Calculated properties

crystal; symmetry; case; method; remark; electron effective mass m* [m0]; experimental value
KLiSnN2; P-4m2; +1% biaxial strain in the (100) plane; DFT-r2SCAN; -; 0.21; -
Pb2BiTaO6; Amm2; +2.25% shear strain between [001] and [100]; DFT-r2SCAN; -; 0.57; -
Hf3TiO8; P2/m; at 3 GPa; DFT-PBE; doubtful; 1.65; -
CuScSiO4; I2_12_12_1; at 3 GPa; DFT-PBEsol; -; 0.56; -
Mg3Cd3S4Se2; Cm; +3.38% shear strain between [010] and [001]; AM05; doubtful; 0.26; -
Bi3AsSe6; -; freestanding sheet; DFT-PBE; -; 0.12; -
MgO; Fm-3m; +3% uniaxial strain along [111]; WC; -; 0.34; -
MgZnTe2; P3m1; +2.4% biaxial strain in the (0001) plane; PBE+D3; -; 0.12; -
Al2PAs; P3m1; -4.5% biaxial strain in the (11-20) plane, other dimensions held; PBE+D3; -; 0.33; -
InGa3Al2As6; P3m1; -; r2SCAN+rVV10; -; 0.09; -
Pb3Sn2Se2Te3; I4mm; -3% uniaxial strain along [110]; DFT-PBEsol; doubtful: the gap is so narrow that the bands may be inverted; 0.15; -
Cs2SnBr3I3; R3m; +1% biaxial strain in the (11-20) plane; DFT-PBEsol; -; 0.23; -
ZnSn3O4; P4mm; -; rev-vdW-DF2; -; 0.57; -
antiferrodistortive SrTiO3; -; -3% biaxial strain in the (001) plane; GLLB-SC; -; 0.86; unstrained SrTiO3 (I4/mcm): electron mass 1.5 m_e (single crystal, quantum oscillations)
cubic Na3SbS4; -; at 1 GPa; DFT-r2SCAN; -; 0.86; -
HfSi5N8; Pm; +2.4% biaxial strain in the (001) plane; DFT-PBEsol; doubtful; 0.68; -
KLaHf2O6; Amm2; -; DFT-r2SCAN; -; 0.66; -
CuNbO3; R-3; -; DFT-PBE; doubtful; 2.40; -
CsLuC2O6; C2/c; +2% uniaxial strain along [100]; DFT-PBEsol; -; 1.04; -
Ba2SrTi3O9; Cm; -; DFT-PBEsol; -; 0.72; -
CuAlTi2O6; R3; -; r2SCAN+D3(BJ); doubtful; 3.15; -
NaSbO3; P4/mbm; -; DFT-PBE; -; 0.38; -
Rb4Pd3Ni3S8; C2; +2% biaxial strain in the (001) plane; DFT-r2SCAN; -; 1.12; -
Bi2Sb4Se6Te3; -; freestanding sheet, +2.4% biaxial strain in its plane; DFT-PBEsol; -; 0.09; -
BaNa2S2; P-3m1; -; PBE+D3(BJ); -; 0.28; -
InGaO3; R3c; +3% biaxial strain in the (0001) plane, other dimensions held; GLLB-SC; -; 0.22; -
K3NaTe2O8; P-3m1; -; DFT-r2SCAN; -; 0.57; -
pyrite-type MgTe2; -; +3% biaxial strain in the (111) plane; WC; doubtful; 0.48; -
AlIn3O6; R-3; -; DFT (LDA); -; 0.22; -
Al2SeS; R3m; -; DFT (LDA); -; 0.44; -
Al2TaBiO8; P2; -; DFT-PBEsol; -; 0.56; -
Cu2PbO2; C2/c; -; revPBE+D3(BJ); -; 0.43; -